First-principles data

SnSi3O8 (space group C2), on the lattice of GeSi3O8
functional: HSE06@PBE
calculated direct band gap: 5.401 eV

yttrium gallium aluminum carbide (Y6GaAlC2) (space group P4/mmm)
functional: PET-OMat-S (machine-learned potential)
elastic tensor component C44: 59.66 GPa

lithium silver germanide (LiAg2Ge) (space group Fm-3m)
functional: r²SCAN
mean density of states in a window of roughly ±0.2 eV centred on EF: 0.236 states/eV per atom
mean carrier speed at the Fermi energy: 10.88 10⁵ m/s

indium gallium nitride (In2GaN3) (space group Imm2)
functional: PET-MAD-S 1.6 (machine-learned potential)
formation energy: -0.3 eV per atom

Ti-Cu-Al compound TiCuAl (space group I4mm)
functional: r²SCAN
remark: doubtful: it includes the strain energy of another functional's geometry
formation energy: -0.3 eV per atom

scandium gallium nitride (Sc4GaN5) (space group Immm)
functional: r²SCAN
crystal density: 4.815 g/cm3
average nearest-neighbor distance: 2.202 Å
a-axis lattice constant: 3.145 Å
b-axis length: 4.484 Å
cell parameter along the c axis: 15.63 Å
average distance from the Ga site to its 6 nearest neighbors: 2.196 Å

Ge15Si (space group P3m1), +1.2% biaxial strain parallel to (0001)
functional: PBE
V/N: 24 Å^3/atom

zinc-blende GeC (space group F-43m), +3% biaxial strain parallel to (001)
functional: PBEsol
direction-averaged optical dielectric constant: 8.296
long-wavelength index of refraction (isotropic average): 2.880
Δn (ne − no): -0.077

cadmium mercury zinc sulfide (CdHgZn2S4) (space group P3m1), P3m1 atomic arrangement with 30% mixed pairs
functional: Stillinger-Weber (force field)
bulk modulus B: 82 GPa

CuZn2O3 (space group P3m1)
functional: LDA
remark: doubtful: it includes the strain energy of another functional's geometry
formation energy: -1.4 eV per atom

lead bismuth niobium oxide (Pb2BiNbO6) (space group Pmm2)
functional: HSE06@PBE
calculated direct band gap: 2.654 eV

Sn4S3Se (space group Cmmm), +0.75% biaxial strain parallel to (001)
functional: PBEsol
strain energy per atom: 0.878 meV/atom
average in-plane normal stress (+ tensile, − compressive): 0.805 GPa

magnesium cadmium zinc oxide (Mg2CdZnO4) (space group C2/m)
functional: LDA
calculated direct band gap: 1.402 eV

O3-NaCoO2 (space group R-3m)
functional: PBEsol
mh* (harmonic average over directions): 4.273 m_e

MgSiO3 (space group C2/m), +4.5% biaxial strain parallel to (001)
functional: rigid-ion Morse (force field)
V/N: 11 Å^3/atom
expt.: unstrained MgSiO3 (Pbca): volume 10.40 Å³/atom (diffraction)

tantalum vanadium selenide (TaVSe5) (space group I4mm)
functional: PET-MAD-S 1.6 (machine-learned potential)
softest optical mode frequency at q = 0 (negative if unstable): -49.14 1/cm